First-principles data

formula & symmetry & system & measured & functional & remark & top zone-centre optical mode [cm-1] \\
\hline
rhombohedral carbon dioxide & R-3c, rhombohedral & P = 1 GPa & CO2 (alpha-CO2 (cubic), Pa-3): highest zone-centre phonon 2344 cm⁻¹ (film, 65 K, infrared transmission spectroscopy) & r2SCAN+D3(BJ) & without LO-TO splitting & 2415 \\